Q: What does r²SCAN give for rhombohedral CuIr (space group #166) (started as C2/m) (remark: doubtful: it includes the strain energy of another functional's geometry)?
A: The formation energy from the elements is 0.09 eV atom⁻¹.

Task: estimate the GGA-PBEsol result for FeCoPtPd (space group Pmmm).
Answer: formation energy from the elements -0.09 eV atom⁻¹

Q: What does r²SCAN give for 3R-InCuO2 (-3% uniaxial strain along [0001], other dimensions held)?
A: The computed minimum direct energy gap is 1.411 eV.

Q: What does GGA-PBE give for tetragonal Co7Mn (space group #123) (+2.4% biaxial strain in the (001) plane)?
A: The near-Fermi-level density of states (DOS, window half-width ≈ 0.2 eV) is 1.499 states/eV per atom, the degree of spin polarisation around E_F is -25.04 % and the maximum site-projected spin moment is 1.891 μB.

Q: What does rev-vdW-DF2 give for hexagonal MoWS2Se2 (space group #187) (+1.2% biaxial strain in the (0001) plane) (remark: without LO-TO splitting)?
A: The ω_max(Γ) is 445 cm-1.

Task: estimate the PBE+U result for trigonal MnMgSrF6 (space group #163).
Answer: volume per atom 15.0 A^3/atom

Q: What does GGA-PBE give for rhombohedral ordered In0.5Ga1.5O3 (space group #146) (+1.2% biaxial strain in the (0001) plane)?
A: The computed band-gap energy is 2.01 eV.
In the lab, In0.5Ga1.5O3 (alloy) shows a band gap of 4.55 eV (PLD film).

Task: estimate the GLLB-SC result for trigonal ordered MgSe0.75Te0.25 (space group #156).
Answer: computed band-gap energy 3.53 eV

Q: What does r²SCAN give for cubic ZnF2 (space group #225) (at 2.5 GPa) (remark: doubtful: it includes the strain energy of another functional's geometry)?
A: The H − H_rutile is 103.1 meV per atom.

Q: What does GGA-PBE give for monoclinic GaInS3 (space group #12) (+1% biaxial strain in the (100) plane)?
A: The strain energy E_s is 0.951 meV per atom and the half-trace of the in-plane stress tensor (compression negative) is 0.701 GPa.

Task: estimate the GW (G0W0@PBE) result for Pb2SSe (space group R-3m).
Answer: computed band-gap energy 0.63 eV
In experiments on PbS0.5Se0.5 (alloy, Fm-3m), the band gap is 0.33 eV (300 K).

Q: What does GGA-PBE give for monoclinic Al4In3P5As2 (space group #8)?
A: The lattice constant a is 13.51 Å, the b-axis lattice constant is 4.060 Å, the unit-cell parameter c is 12.20 Å, the D_calc is 3.777 g/cm^3, the nearest-neighbor distance averaged over all atoms is 2.446 Å and the conventional-cell β is 95.75 °.

Task: estimate the GGA-PBE result for tetragonal Bi4MnRuBa2 (space group #119) (remark: doubtful).
Answer: near-Fermi-level density of states (DOS, window half-width ≈ 0.2 eV) 1.123 states/eV per atom

Task: estimate the r²SCAN+SOC result for a nanosheet of ReMoS4 (-3% biaxial strain in its plane).
Answer: E_vac − E_F 4.57 eV

Q: What does MACE-MPA-0 (machine-learned potential) give for rhombohedral AlCuO2 (space group #160)?
A: The bulk modulus B_0 is 111 GPa.
In the lab, AlCuO2 (R-3m) shows a bulk modulus of 200 GPa (high-pressure X-ray diffraction).

Task: estimate the PET-OMat-S (machine-learned potential) result for orthorhombic Al3AsSb2 (space group #44) (+0.8% biaxial strain in the (001) plane).
Answer: lowest zone-centre optic mode frequency (negative when imaginary) 66.52 cm-1